Simulation summary

compound	space group	case	observed	theory	remark	result
Si7Ge3Sn4	Imm2, orthorhombic	+0.5% uniaxial strain along [010]	-	r2SCAN meta-GGA	-	theoretical band gap 0.0 eV
Dy8MnGa3	P63mc, hexagonal	-	-	DFT (PBE)	-	volume per atom 25 Å3/atom
MoS2	-	2D form, +3% uniaxial strain along a shortest lattice vector, other dimensions held	-	DFT (PBEsol)	-	valence band maximum below the vacuum level 5.9 eV
VCo2Pb	Fm-3m	-	-	PET-OMat-S (machine-learned potential)	-	E_f 0.3 eV atom⁻¹
PbSi5C5Sn	P3m1, trigonal	-	-	DFT-LDA	doubtful: it includes the strain energy of another functional's geometry	E_f -0.1 eV atom⁻¹
Ti5Al2C3 MAX phase	-	-	-	DFT (PBE)	-	theoretical band gap 0.0 eV
MgSn7O8	R3m, rhombohedral	-	-	DFT (PBE)	doubtful: the gap is so narrow that the bands may be inverted	harmonic average of the effective mass of holes over crystal directions 4.264 m_0
AlP	R-3m, rhombohedral	-	-	PBE+D3(BJ)	-	shear modulus (VRH average) 43.23 GPa; E_Hill 109.8 GPa; C11 143.4 GPa; C12 49.21 GPa; C13 37.71 GPa
Zn2SSe	P-4m2, tetragonal	+0.75% biaxial strain in the (110) plane	-	PET-OMat-S (machine-learned potential)	-	total energy per atom referenced to zero strain 0.618 meV atom⁻¹; avg. in-plane stress (+ = tension) 0.601 GPa
2H-CuGaO2	-	+2% biaxial strain in the (0001) plane	unstrained CuGaO2 (rhombohedral delafossite, R-3m): highest zone-centre phonon = 729 cm⁻¹ (Raman spectroscopy)	PBEsol+D4	without LO-TO splitting	highest Γ-point phonon frequency 755 1/cm
Al4Se3S	P3m1, trigonal	+2.4% biaxial strain in the (0001) plane	-	r2SCAN+D3(BJ)	-	lattice parameter a 3.781 Å; unit-cell edge length c 16.08 Å; mass per unit volume 3.143 g/cm3; average nearest-neighbor distance 2.433 Å; minimum distance from Al to its nearest neighbors 2.373 Å; longest Al–X distance (X = first-shell neighbor) 2.569 Å
ScInN2	P-1, triclinic	-	-	WC	-	volume per atom 12 Å3/atom
TiSiC2	P63mc	+1% biaxial strain in the (0001) plane	-	PET-OMAD-S (machine-learned potential)	without LO-TO splitting	highest Γ-point phonon frequency 778 1/cm
WSSe	-	2D form, +0.8% biaxial strain in its plane	-	HSE06@PBE	-	theoretical smallest direct gap 2.098 eV
W4S7Se	Pm, monoclinic	-0.8% biaxial strain in the (001) plane	-	PBE+D3(BJ)	-	theoretical smallest direct gap 1.308 eV
Ga2AlN3	P63mc, hexagonal	+2.25% shear strain between [0001] and [11-20]	-	DFT (PBEsol)	-	lowest optical phonon frequency at Γ (imaginary shown as negative) 79.52 1/cm; average ε∞ 5.350; long-wavelength index of refraction (isotropic average) 2.313
HgZnS2	P3m1, trigonal	-	-	DFT-LDA	-	lowest optical phonon frequency at Γ (imaginary shown as negative) 36.28 1/cm
NaHF2	R-3m, rhombohedral	-1.2% uniaxial strain along [0001]	unstrained NaHF2 (R-3m): a = 3.468, c = 13.76 Å (298 K, X-ray powder diffraction with a tungsten internal standard), density = 2.14 g/cm³	DFT (PBEsol)	-	lattice parameter a 3.507 Å; unit-cell edge length c 13.61 Å; mass per unit volume 2.130 g/cm3; average nearest-neighbor distance 1.436 Å; minimum distance from Na to its nearest neighbors 2.317 Å; longest Na–X distance (X = first-shell neighbor) 2.317 Å
TiNbCN	R3m, rhombohedral	-	-	MACE-MPA-0 (machine-learned potential)	-	volume per atom 10 Å3/atom
TaWSi4	C2/m, monoclinic	-1.2% biaxial strain in the (010) plane	-	DFT (PBE)	-	volume per atom 14 Å3/atom
CrFeAlSb	P21, monoclinic	+2% uniaxial strain along [001]	-	r2SCAN meta-GGA	-	net magnetic moment μ 1.1 μ_B/atom
α-Li3N	-	+0.5% uniaxial strain along [0001]	unstrained Li3N (P6/mmm): volume = 11.36 Å³/atom (diffraction)	PET-MAD-S 1.6 (machine-learned potential)	-	volume per atom 11 Å3/atom
GeTiO4	P-3m1	+1.5% uniaxial strain along [11-20]	-	MACE-MPA-0 (machine-learned potential)	-	total energy per atom referenced to zero strain 0.835 meV atom⁻¹; uniaxial stress (+ tensile, − compressive) 0.769 GPa
cuprite (Cu2O)	-	-	band gap = 2.17 eV (0 K, direct)	r2SCAN meta-GGA	-	theoretical smallest direct gap 0.773 eV
BAlN2	P-4m2, tetragonal	-	-	HSE06@PBE	-	theoretical smallest direct gap 4.445 eV
AlB3N2P2	P3m1, trigonal	at 1 GPa	-	GFN1-xTB (tight binding)	-	volume per atom 10 Å3/atom
PtSb	P63/mmc, hexagonal	on the lattice of NiSb	-	DFT (PBE)	-	density of states within about 0.2 eV of the Fermi energy 0.323 states/eV per atom; average electron speed at the Fermi level 8.609 10⁵ m/s; ħω_p (directional average) 6.940 eV; ħω_p,ab 7.021 eV; c-axis Drude plasma frequency 6.773 eV; product of resistivity and electron mean free path, averaged over directions 10.54 10⁻¹⁶ Ω m²
AlB3N3P	Imm2, orthorhombic	at 1.5 GPa	-	HSE06@PBE	-	theoretical smallest direct gap 2.986 eV
K2TaNbO6	R3m, rhombohedral	-	-	rev-vdW-DF2	-	volume per atom 13 Å3/atom
W5Co	Cmmm, orthorhombic	at 7.5 GPa	-	EAM (force field)	-	volume per atom 15 Å3/atom
LaIrP	I41md, tetragonal	-2.25% biaxial strain in the (110) plane, other dimensions held	-	optB88-vdW	-	density of states within about 0.2 eV of the Fermi energy 0.635 states/eV per atom
AuCuHg2Si2	F222, orthorhombic	at 5 GPa	-	DFT (PBEsol)	-	lattice parameter a 5.232 Å; unit cell dimension b 8.214 Å; unit-cell edge length c 9.429 Å; mass per unit volume 11.77 g/cm3; average nearest-neighbor distance 2.642 Å; minimum distance from Au to its nearest neighbors 2.616 Å